Simulation summary

triclinic C<sub>3</sub>H<sub>6</sub>N<sub>8</sub> [P-1], P = 0.5 GPa by rVV10 => V/N 8.3 Å³/atom [observed: C3H6N8 (P-1) at ambient pressure: volume 8.57 Å³/atom (150 K, diffraction)]
monoclinic Ta<sub>5</sub>Pd [C2/m] by PET-OMAD-S (machine-learned potential) => formation energy -0.09 eV atom⁻¹
orthorhombic Sc<sub>2</sub>AlSb [Cmcm] by DFT (r2SCAN) => density of states within about 0.2 eV of the Fermi energy 0.492 states/eV per atom, shear modulus (VRH average) 36.03 GPa, Young's modulus (Voigt–Reuss–Hill average) 91.66 GPa, Poisson's ratio from the Hill-averaged bulk and shear moduli 0.272, polycrystalline longitudinal sound velocity 5.239 km/s, polycrystalline transverse sound velocity 2.932 km/s
tetragonal SrAg<sub>6</sub>Si<sub>2</sub> [P4/mmm], with the lattice vectors of CaAg<sub>6</sub>Si<sub>2</sub> by hybrid DFT (HSE06) => calculated E<sub>gap</sub> 0.00 eV